Calculated properties

monoclinic YInGa2O6 [Cm, #8], uniaxial strain ε = +2.4% along [100] by HSE06@PBE => calculated bandgap 3.4 eV
B1 HfN, at a pressure of 3 GPa by DFT-PBE => V/N 12 Å3/atom; vs expt.: HfN (Fm-3m) at ambient pressure: volume 11.53 Å³/atom (diffraction)
ordered SnSe0.5Te0.5, 2D slab by DFT-r2SCAN (remark: doubtful: the k-points may have missed a band edge, or a crossing of bands) => electron affinity (EA) 3.3 eV
MgCdZn2Si2O8 [C2] by DFT-r2SCAN => min. Cd–1NN distance 2.136 angstrom, longest Cd–neighbour distance in the first coordination sphere 2.151 angstrom
KLaZr2O6 [Pmm2] by DFT-PBE (remark: doubtful) => orientationally averaged effective hole mass (harmonic average) 2.101 m0
theta-Al2O3 [C2/m], -2.4% uniaxial strain along [001] by rigid-ion Morse (force field) => strain energy 3.922 meV per atom, uniaxial tensile stress (negative in compression) -5.960 GPa
La2ScTaO7 [Cmmm] by DFT-PBE => effective mass of electrons 1.87 m0
cubic KS4Cl [F-43m, #216], at a pressure of 4.5 GPa by DFT-PBE => DOS within ~0.2 eV of EF 1.075 states/eV per atom
hexagonal Ga3NO3 [P6_3/m, #176], -1.2% equibiaxial strain in (10-10) by PET-MAD-S 1.6 (machine-learned potential) => strain energy 2.527 meV per atom, average in-plane normal stress (+ tensile, − compressive) -2.597 GPa
tetragonal GeGa2Te4 [I-4m2, #119], at a pressure of 3 GPa by DFT-PBEsol => calculated bandgap 0.0 eV
monoclinic CuGaSiO4 [Cc, #9], +3% equibiaxial strain in (001) by DFT-PBE => V/N 12 Å3/atom
hexagonal PbVS3 [P6_3/mmc, #194] by DFT (LDA) (remark: doubtful: it includes the strain energy of another functional's geometry) => enthalpy of formation -0.8 eV per atom
trigonal ordered Sn0.25Si0.25Ge0.5 [P31m, #157] by GFN1-xTB (tight binding) => V/N 26 Å3/atom
trigonal WTaSeTe3 [P3m1, #156] by r²SCAN+rVV10 => DOS within ~0.2 eV of EF 0.497 states/eV per atom
orthorhombic AgMg2GaSe4 [Pmn2_1, #31], +3.6% equibiaxial strain in (010) by DFT-r2SCAN => orientationally averaged effective hole mass (harmonic average) 0.555 m0, strain energy 15.93 meV per atom, average in-plane normal stress (+ tensile, − compressive) 2.778 GPa
monoclinic ZrSi5N8 [Pm, #6] by LAK => calculated Eg^dir 3.336 eV
trigonal Zn3SSeTe [P3m1, #156] by DFT-r2SCAN => calculated bandgap 0.9 eV
rhombohedral ordered NaCl0.5Br0.5 [R-3m, #166], +1% equibiaxial strain in (10-10) by DFT-PBE => cell parameter along the c axis 20.50 angstrom, crystallographic density Dx 2.635 g cm⁻³, mean NN distance 2.901 angstrom, min. Br–1NN distance 2.981 angstrom, longest Br–neighbour distance in the first coordination sphere 2.995 angstrom, out-of-plane strain normal to (10-10) -0.728 %
monoclinic CoRu2Ni [Cm, #8] by LDA (VWN) => magnetic moment 0.2 μ_B/atom
PbSb2Te4, 2D slab by DFT-PBE => mean NN distance 3.109 angstrom, thickness d from the bottommost to the topmost atom 11.25 angstrom, unit-cell edge length a 4.398 angstrom, ⟨dNN⟩ (Pb site, 6-fold coordination) 3.243 angstrom
B1 BaS by rSCAN => calculated Eg^dir 2.631 eV; vs expt.: smallest direct gap 3.94 eV (NaCl type, single crystal, 2 K, direct gap at X point)
MgCo2O4 [Pmmn], -2.4% biaxial strain in the (100) plane by r²SCAN+rVV10 (remark: doubtful) => orientationally averaged effective hole mass (harmonic average) 3.190 m0
ScInN2 [R-3m] by PW91 => enthalpy of formation -1.0 eV per atom
cubic V6Al16Pb7 [Fm-3m, #225] by DFT-PBE => V/N 22 Å3/atom